DFT results

Na₂Cu₂ZrTe₄ (sodium copper zirconium telluride) in C2/m; HSE06; formation energy from the elements: -0.81 eV atom⁻¹
RbScO₂ (rubidium scandium oxide) in P6₃/mmc, at a pressure of 6 GPa; r²SCAN+D3(BJ)-ATM; average volume per atom: 13.8 A^3/atom [measured: RbScO2 (P63/mmc) at ambient pressure: volume 14.63 Å³/atom (diffraction)]